zinc-blende HgSe in F-43m, on the lattice of CdSe by PBEsol+D3(BJ) => shear modulus (Hill average) 12.32 GPa, Young's modulus (Hill average) 35.08 GPa, elastic constant C44 19.97 GPa, transverse speed of sound in a polycrystal 1.198 km/s, elastic Debye temperature 134.9 K [experiment: unstrained HgSe (F-43m): shear modulus 14.8 GPa (isotropic average of measured elastic constants); unstrained HgSe (zinc blende, F-43m): C44 22.7 GPa (292 K, ultrasound); unstrained HgSe (zincblende, F-43m): Debye temperature 151 K (from elastic constants, low-temperature limit)]
SnGe in F-43m by DFT-PBE => shear modulus (Hill average) 28.91 GPa, Young's modulus (Hill average) 71.77 GPa, elastic constant C11 74.30 GPa, elastic constant C12 32.21 GPa, elastic constant C44 35.76 GPa
Zr2CSe MAX phase in #194 by SevenNet-0 (machine-learned potential) => shear modulus (Hill average) 69.11 GPa, Young's modulus (Hill average) 176.9 GPa, elastic constant C11 210.1 GPa, elastic constant C12 73.72 GPa, elastic constant C13 94.86 GPa, elastic constant C33 273.4 GPa
silicon-I by DFT-PBE => shear modulus (Hill average) 61.53 GPa, Young's modulus (Hill average) 149.6 GPa, elastic constant C11 149.7 GPa, elastic constant C44 74.19 GPa, transverse speed of sound in a polycrystal 5.237 km/s [experiment: shear modulus 65.97 GPa (298 K, quasi-isotropic), Young's modulus 165 GPa, C11 167.72 GPa, C44 80 GPa (single crystal, 300 K), transverse speed of sound 5.4 km/s]
HScO2 in #205 by PET-OMat-S+D3(BJ) (machine-learned potential) => shear modulus (Hill average) 84.17 GPa, Young's modulus (Hill average) 217.2 GPa, elastic constant C11 295.4 GPa, elastic constant C12 110.7 GPa, elastic constant C44 79.11 GPa, Poisson's ratio (Hill average) 0.290
Fe2EuPAs in #107 by SevenNet-0 (machine-learned potential) => shear modulus (Hill average) 28.39 GPa, Young's modulus (Hill average) 74.79 GPa, elastic constant C11 150.7 GPa, elastic constant C12 62.70 GPa, elastic constant C13 51.83 GPa, elastic constant C33 60.30 GPa
Sn2CGe in #8 by SevenNet-l3i5 (machine-learned potential) => shear modulus (Hill average) 21.51 GPa, Young's modulus (Hill average) 58.64 GPa
In2YN3 in #164 by PET-MAD-S 1.6+D3(BJ) (machine-learned potential) => shear modulus (Hill average) 100.4 GPa, Young's modulus (Hill average) 252.4 GPa, elastic constant C11 332.0 GPa, elastic constant C12 107.0 GPa, elastic constant C13 87.26 GPa, elastic constant C33 329.7 GPa
AlMo2 in #225 by EAM (force field) => shear modulus (Hill average) 30.98 GPa, Young's modulus (Hill average) 86.91 GPa, elastic constant C11 204.3 GPa, elastic constant C12 121.3 GPa, elastic constant C44 25.44 GPa, Poisson's ratio (Hill average) 0.403
AuBiAsCl in R3m by MACE-MPA-0 (machine-learned potential) (remark: doubtful: it relaxed to a cell whose proportions differ from the given one's by over 8%) => shear modulus (Hill average) 7.00 GPa, Young's modulus (Hill average) 18.89 GPa, elastic constant C11 38.95 GPa, elastic constant C12 21.22 GPa, elastic constant C13 10.41 GPa, elastic constant C33 30.90 GPa
TaCoSi2 in #47 by PET-OMat-S (machine-learned potential) => shear modulus (Hill average) 41.08 GPa, Young's modulus (Hill average) 114.3 GPa, Poisson's ratio (Hill average) 0.392, longitudinal speed of sound in a polycrystal 5.008 km/s, transverse speed of sound in a polycrystal 2.112 km/s, elastic Debye temperature 299.8 K
Ga2InPAs2 in #156 by PET-OMAD-S (machine-learned potential) => shear modulus (Hill average) 32.37 GPa, Young's modulus (Hill average) 82.87 GPa, elastic constant C11 109.2 GPa, elastic constant C12 40.18 GPa, elastic constant C13 34.90 GPa, elastic constant C33 127.2 GPa
ordered In0.5Al0.5Sb in #160, same cell size and shape as InGaSb2 by DFT-PBE => shear modulus (Hill average) 23.55 GPa, Young's modulus (Hill average) 59.41 GPa, elastic constant C11 76.65 GPa, elastic constant C12 26.00 GPa, elastic constant C13 21.45 GPa
orthorhombic barium chloride in #62 by DFT (LDA) => shear modulus (Hill average) 15.83 GPa, Young's modulus (Hill average) 42.34 GPa, Poisson's ratio (Hill average) 0.338, longitudinal speed of sound in a polycrystal 3.894 km/s, transverse speed of sound in a polycrystal 1.929 km/s
1T-hafnium disulfide in #164 by rev-vdW-DF2 => shear modulus (Hill average) 28.48 GPa, Young's modulus (Hill average) 69.36 GPa, elastic constant C11 148.5 GPa, elastic constant C12 27.78 GPa, elastic constant C13 10.08 GPa
Cu3Pt2CoFe2 in #25 by PET-OMat-S (machine-learned potential) => shear modulus (Hill average) 64.24 GPa, Young's modulus (Hill average) 171.2 GPa
CuLiIBr in #160 by PET-MAD-S 1.6 (machine-learned potential) => shear modulus (Hill average) 8.75 GPa, Young's modulus (Hill average) 23.84 GPa, elastic constant C11 46.01 GPa, elastic constant C12 23.52 GPa, elastic constant C13 18.41 GPa, elastic constant C33 47.40 GPa
TaBaO3 in #221 by DFT (LDA) => shear modulus (Hill average) 106.0 GPa, Young's modulus (Hill average) 272.3 GPa, elastic constant C11 422.4 GPa, elastic constant C12 105.7 GPa, elastic constant C44 80.53 GPa, Poisson's ratio (Hill average) 0.285
wurtzite mercury telluride by PET-OMAD-S (machine-learned potential) => shear modulus (Hill average) 10.02 GPa, Young's modulus (Hill average) 27.62 GPa, elastic constant C11 51.77 GPa, elastic constant C12 35.84 GPa, elastic constant C13 25.36 GPa, elastic constant C33 63.82 GPa [experiment: HgTe (F-43m): shear modulus 14.7 GPa, Young's modulus 39.4 GPa (290 K, Hill average from single-crystal stiffnesses)]
Ga4NAs2Sb in #25 by PET-OMat-S (machine-learned potential) => shear modulus (Hill average) 36.18 GPa, Young's modulus (Hill average) 91.17 GPa, Poisson's ratio (Hill average) 0.260, longitudinal speed of sound in a polycrystal 4.518 km/s, transverse speed of sound in a polycrystal 2.572 km/s, elastic Debye temperature 306.5 K
TiMoAl2 in Amm2 by EAM (force field) => shear modulus (Hill average) 24.20 GPa, Young's modulus (Hill average) 65.33 GPa
NbTaK6O16 in #5 by SevenNet-l3i5 (machine-learned potential) => shear modulus (Hill average) 13.11 GPa, Young's modulus (Hill average) 34.50 GPa, Poisson's ratio (Hill average) 0.315, longitudinal speed of sound in a polycrystal 3.844 km/s, transverse speed of sound in a polycrystal 1.997 km/s, elastic Debye temperature 263.6 K
NbLuBa2O6 in #225 by MACE-MPA-0 (machine-learned potential) => shear modulus (Hill average) 81.25 GPa, Young's modulus (Hill average) 205.1 GPa, elastic constant C11 270.2 GPa, elastic constant C12 80.30 GPa, elastic constant C44 73.21 GPa, Poisson's ratio (Hill average) 0.262
PtCoGeSi in #6 by PET-OMat-S (machine-learned potential) => shear modulus (Hill average) 68.36 GPa, Young's modulus (Hill average) 179.6 GPa
Na5Ag3O4 in #139 by MACE-MPA-0 (machine-learned potential) => shear modulus (Hill average) 25.48 GPa, Young's modulus (Hill average) 63.28 GPa, elastic constant C11 60.29 GPa, elastic constant C12 18.15 GPa, elastic constant C13 14.66 GPa, elastic constant C33 193.4 GPa
scandium arsenate in #82 by DFT (r2SCAN) => shear modulus (Hill average) 6.08 GPa, Young's modulus (Hill average) 14.78 GPa, elastic constant C11 26.67 GPa, elastic constant C12 -9.06 GPa, elastic constant C13 5.07 GPa
zinc-blende GaAs in F-43m by GFN1-xTB (tight binding) => shear modulus (Hill average) 29.52 GPa, Young's modulus (Hill average) 75.23 GPa, elastic constant C11 83.73 GPa, elastic constant C12 41.52 GPa, elastic constant C44 36.95 GPa, Poisson's ratio (Hill average) 0.275 [experiment: shear modulus 46.6 GPa, Young's modulus 116 GPa, C11 118.1 GPa (zincblende, single crystal, pure), C12 53.8 GPa (cubic, single crystal), C44 59.4 GPa (zinc blende, 300 K), Poisson's ratio 0.25]
PtAg2F6 in #164 by PET-MAD-S 1.6+D3(BJ) (machine-learned potential) (remark: doubtful: the cell is unstable against strain in DFT) => shear modulus (Hill average) 15.40 GPa, Young's modulus (Hill average) 42.82 GPa, elastic constant C11 103.6 GPa, elastic constant C12 56.42 GPa, elastic constant C13 50.13 GPa, elastic constant C33 76.32 GPa
ordered Cd0.2Zn0.8S in #160 by SevenNet-l3i5+D3(BJ) (machine-learned potential) => shear modulus (Hill average) 24.52 GPa, Young's modulus (Hill average) 66.12 GPa, elastic constant C11 111.3 GPa, elastic constant C12 53.88 GPa, elastic constant C13 48.72 GPa, elastic constant C33 129.0 GPa
PdS in P42/mmc by PET-OMat-S (machine-learned potential) => shear modulus (Hill average) 20.62 GPa, Young's modulus (Hill average) 57.69 GPa, elastic constant C11 127.2 GPa, elastic constant C12 45.70 GPa, elastic constant C13 103.4 GPa, elastic constant C33 205.5 GPa
Al2BiScO6 in #146 by MACE-MPA-0 (machine-learned potential) => shear modulus (Hill average) 86.04 GPa, Young's modulus (Hill average) 216.3 GPa, elastic constant C11 320.6 GPa, elastic constant C12 135.1 GPa, elastic constant C13 66.20 GPa, elastic constant C33 211.4 GPa
Mn3FeCo12 in P4/mmm by MEAM (force field) => shear modulus (Hill average) 75.30 GPa, Young's modulus (Hill average) 200.1 GPa, elastic constant C11 263.5 GPa, elastic constant C12 162.6 GPa, elastic constant C13 159.6 GPa, elastic constant C33 263.2 GPa